CoFe7 (Im-3m) by LAK → density of electronic states g(E) within roughly 0.4 eV on either side of the Fermi level 0.495 states/eV per atom, spin polarisation in the vicinity of the Fermi level -55.95 %, maximum spin magnetic moment on a single atom 2.743 μ_B
Ge2SSe (P21/m) by LDA → calculated energy gap 0.96 eV [measured: Ge2SSe (alloy, Pnma): band gap 1.38 eV (polarised absorption and photoreflectance)]
ordered BiSb0.5As0.5 (Pm) by PBEsol → calculated energy gap 0.00 eV
Al2InScO6 (R3) by PBE → length of lattice vector a 5.151 Å, cell length c 13.45 Å, crystal density 4.994 g/cm3, mean distance to the closest neighbouring atom 1.940 Å, average distance between Al and its 6 nearest neighbours 1.954 Å
MnFeV2O7 (C2), neutral O vacancy (site 4 of 4), 33-atom cell by r2SCAN+rVV10 (remark: doubtful: the moment doesn't fit the electron count, so bands are partly filled on this k-mesh) → net spin magnetic moment per cell 27.64 μ_B, maximum spin magnetic moment on a single atom 3.993 μ_B
BaLu2Zr (P-6m2), (11-20) surface, 3.5 Å film by PBEsol → surface energy γ 0.98 J m⁻²
D022 Pd3V(100) surface, d_slab = 5.7 Å by PBEsol → work function 4.71 eV
wurtzite AlAs(10-10) surface (P63mc), d_slab = 14.0 Å by PBE → surface energy γ 0.63 J m⁻²
WTaSi4(100) surface (C2/m), d_slab = 16.0 Å by PW91 → work function 4.24 eV
ordered W0.5Mo0.5Se2 (C2/m), atomically thin sheet, number of layers: 2 by PBE+D3(BJ) → cleavage energy Ecl 0.59 J m⁻²
Sb2STe2 (R3m), atomically thin sheet, 1-layer slab by PBE+D3(BJ) → cleavage energy Ecl 0.48 J m⁻²
ordered PtGe0.5Si0.5(010) surface (Pmc21), d_slab = 12.1 Å by PBE → mean distance to the closest neighbouring atom 2.420 Å, film thickness t from the outermost nuclear positions 10.68 Å, shortest interatomic contact 2.341 Å
Sn4Ge7Si (P3m1), neutral Sn-on-Ge antisite defect (SnGe) (site 1 of 7), 36-atom supercell, elemental reference states by r2SCAN (remark: doubtful: it includes the strain energy of another functional's geometry) → E_form 0.51 eV
L10 AgAu(101) surface, d_slab = 9.6 Å by PBE → calculated energy gap 0.00 eV
TiTaC, (11-20) film, about 9 Å thick, with V for the outermost Ta by PBE → work function 3.30 eV
Be3CdS3Se (P3m1), neutral S-site vacancy (VS) (site 3 of 3), 32 atoms per supercell by PW91 → calculated widest DOS gap near the Fermi level EF 0.786 eV, calculated HOMO-LUMO energy gap ΔEHL 0.786 eV